Compound & Symmetry & System & Theory & Remark & Result & expt. \\
\hline
Sb$_{2}$Se$_{2}$Te & R$\bar{3}$m, no. 166 & nanosheet, number of layers: 1 & HSE & - & calculated band gap 1.21 eV & - \\
InSb & - & (010) surface slab, ~9 Å thick, outermost Sb replaced by As & DFT-LDA & - & work function φ 4.63 eV & - \\
GaAl$_{2}$P$_{3}$ (100) surface & Imm2, no. 44 & t$_{film}$ = 5.8 Å & WC & - & calculated direct band gap 0.603 eV & - \\
galena (PbS) & Fm-3m & (001) surface, 18.0 Å film & GGA-PBEsol & - & calculated band gap 0.87 eV & bulk PbS (cubic, Fm-3m): band gap 0.41 eV (298 K) \\
Ru$_{2}$B$_{3}$ & P6$_{3}$/mmc, no. 194 & - & r2SCAN+D3(BJ)-ATM & - & cell volume per atom 9.3 Å3/atom & volume 9.36 Å³/atom (diffraction) \\
sphalerite ZnSe (110) surface & - & t$_{film}$ = 9.8 Å & DFT-LDA & - & surface formation energy 0.53 J m⁻² & surface energy 0.6 J/m² ((110) face, fracture energy, fracture experiments) \\
Ti$_{3}$O$_{5}$ & - & (001) surface slab, ~10 Å thick, outermost Ti replaced by V & GGA-PBEsol & doubtful & maximum local spin moment 1.349 μB & - \\
La$_{2}$ScAlO$_{6}$ & R$\bar{3}$, no. 148 & - & HSE & - & calculated band gap 6.22 eV & - \\
Al$_{2}$SbAs & P$\bar{4}$m2, no. 115 & Ge-for-Al substitution, 1-in-16 replacement & PBE+D3(BJ) & - & ΔE$_{sub}$ 1.28 eV & - \\
FeB-type LaSi (001) surface & - & t$_{film}$ = 5.9 Å & DFT-LDA & - & density of states within about 0.2 eV of the Fermi energy 0.823 states/eV per atom & - \\
SnPt$_{2}$Se$_{6}$ & P$\bar{3}$m1, no. 164 & neutral antisite Sn on the Pt sublattice, 36-atom cell, μ$_{i}$ = μ$_{i}$(pure element) & r2SCAN+D3(BJ) & - & formation enthalpy -0.05 eV & - \\
Ge$_{2}$Si$_{2}$N$_{4}$SO & Cm, no. 8 & - & PBEsol+D3 & doubtful: it includes the strain energy of another functional's geometry & mixing enthalpy with respect to Cm GeSiN$_{2}$O and Cm GeSiN$_{2}$S -58.94 meV per atom & - \\
chalcopyrite ZnGeP$_{2}$ & I$\bar{4}$2d, no. 122 & neutral antisite Ge on the Zn sublattice, 32 atoms/cell & r²SCAN & - & mean radial shift ⟨Δr⟩ of the defect's first neighbours (negative if inward) 0.013 Å; largest host-atom relaxation distance 0.033 Å & - \\
ZnAl$_{2}$ & P$\bar{3}$m1, no. 164 & - & GGA-PBEsol & - & lattice constant a 2.841 Å; c-axis length 13.37 Å & - \\
PtRu2GaAl2 & Cmmm & (100) surface, 6.4 Å film & GGA-PBE & - & mean NN distance 2.592 Å; separation of the film's two opposite outermost atomic planes 4.620 Å; closest atom–atom distance 2.573 Å & - \\
TiNbAlC & P$\bar{3}$m1, no. 164 & - & GGA-PBEsol & - & density of states within about 0.4 eV of the Fermi energy 0.346 states/eV per atom & - \\
hexagonal WC (11$\bar{2}$0) surface & - & t$_{film}$ = 5.8 Å & GGA-PBE & - & work function φ 4.65 eV & WC (P-6m2): work function 4.3 eV (approximate value) \\
Heusler Co$_{2}$FeSi & - & Mn-for-Fe substitution, 1-in-8 replacement & GGA-PBEsol & - & lattice constant a 5.553 Å; average distance from the dopant site to its 8 nearest neighbors 2.424 Å; ΔV/V (per-atom volumes) 0.222 % & - \\
TiSi (010) surface & Cmmm, no. 65 & t$_{film}$ = 10.5 Å & WC & - & work function φ 3.69 eV & - \\
rock-salt ScN & Fm$\bar{3}$m, no. 225 & - & CHGNet 0.3.0 (machine-learned potential) & - & cell volume per atom 11.6 Å3/atom & volume 11.39 Å³/atom (diffraction) \\
Ni$_{2}$In$_{3}$ & P$\bar{3}$m1, no. 164 & neutral vacancy on the In sublattice (6-fold site), 30-atom supercell, Ni-rich conditions & GGA-PBE & doubtful: it includes the strain energy of another functional's geometry & formation enthalpy 1.18 eV & - \\
C54 TiSi2 & Fddd & (100) surface, 3.6 Å film & GGA-PBEsol & - & density of states within about 0.2 eV of the Fermi energy 0.650 states/eV per atom & - \\
Mg$_{4}$AsCl$_{5}$ & P$\bar{6}$2m, no. 189 & - & r²SCAN & doubtful & m$_{h}$* (harmonic average over directions) 4.399 mₑ & - \\
alpha-PbO2-type GeO$_{2}$ (100) surface & Pbcn, no. 60 & t$_{film}$ = 8.6 Å & PBE+D3(BJ) & - & ionization potential (IP) 8.23 eV & - \\